Computed values

When Li2BaSnS4 (I-42m) is measured, the band gap is 3.07 eV (tetragonal).
Q: What does HSE06 hybrid DFT give for Li2BaSnS4 (space group I-42m)?
A: The calculated minimum direct band gap is 3.58 eV and the calculated electronic band gap E_g with SOC included is 3.58 eV.

Q: What does HSE06 hybrid DFT give for Cd3FeSe4 (space group Pmm2, No. 25)?
A: The calculated minimum direct band gap is 1.96 eV.

Task: estimate the HSE06+D3 result for (S4)(S6)(As4O6)2 (space group Cm, No. 8).
Answer: calculated minimum direct band gap 1.47 eV, mass density 3.03 g/cc and formation energy ΔE_cp relative to the most competing phases 86 meV per atom

Q: What does r2SCAN+U give for ZnMnIn4O8 (space group F-43m, No. 216)?
A: The calculated minimum direct band gap is 1.25 eV and the calculated electronic band gap E_g with SOC included is 1.17 eV.

Task: estimate the HSE06 hybrid DFT result for Li3GeSb3Te7 (space group R3m, No. 160).
Answer: calculated minimum direct band gap 1.16 eV

Q: What does optB86b-vdW give for PoSe2 (space group P-3m1, No. 164)?
A: The calculated minimum direct band gap is 0.15 eV.

Q: What does HSE06 hybrid DFT give for CaHf6TiCo6PtSb7As (space group R3m)?
A: The calculated minimum direct band gap is 1.33 eV.

In experiments on TeO2 (alpha-TeO2 (paratellurite), P41212), the smallest direct gap is 3.79 eV (powder, diffuse reflectance spectroscopy). In experiments on TeO2 (paratellurite, P41212), the density is 6 g/cm³ (293 K). In experiments on TeO2 (α, P41212), the optical gap is 3.75 eV.
Task: estimate the HSE06 hybrid DFT result for TeO2 (space group I41md, No. 109).
Answer: calculated minimum direct band gap 4.82 eV, calculated electronic band gap E_g with SOC included 4.19 eV, mass density 5.02 g/cc and formation energy ΔE_cp relative to the most competing phases 58 meV per atom

Task: estimate the HSE06 hybrid DFT result for ScInS2 (space group R-3m).
Answer: calculated minimum direct band gap 2.17 eV, mass density 4.08 g/cc and formation energy ΔE_cp relative to the most competing phases 57 meV per atom

Q: What does HSE06 hybrid DFT give for CaB4O7 (space group Pmn21)?
A: The calculated minimum direct band gap is 8.93 eV.

Q: What does HSE06 hybrid DFT give for ZrCl2 (space group P63/mmc, No. 194)?
A: The calculated minimum direct band gap is 2.06 eV.

Task: estimate the r2SCAN+rVV10 result for Tl2BaSnTe4 (space group I-42m, No. 121).
Answer: calculated minimum direct band gap 0.76 eV